First-principles data

[PBE] tetragonal Fe2Si2Y (No. 139): volume = 14.9 Å³/atom
[r²SCAN] LiTaWO6 (R3): volume = 11.6 Å³/atom
[r²SCAN] cubic AlMgPt2 (No. 225): volume = 14.8 Å³/atom
[r²SCAN] tetragonal AsCuKO4 (No. 82): volume = 15.0 Å³/atom
[r²SCAN] Re2OsRh2Al4 (I4/mmm): volume = 13.6 Å³/atom
[r²SCAN] tetragonal EuHN2W (No. 123): volume = 11.7 Å³/atom
[r²SCAN] FePd2Au (P4/mmm): volume = 15.1 Å³/atom
[PBE] NdMo2Si2C (P4/mmm), no spin: volume = 16.1 Å³/atom
[r2SCAN+rVV10] tetragonal BrOTh (No. 129): volume = 21.2 Å³/atom
[r²SCAN] hexagonal Ni3Ti5 (No. 193): volume = 14.4 Å³/atom
[r²SCAN] hexagonal B2Be3N4 (No. 194): volume = 6.4 Å³/atom
[r2SCAN+rVV10] hexagonal actinium chloride (AcCl3) (No. 176): volume = 28.6 Å³/atom [observed: volume 28.74 Å³/atom (diffraction)]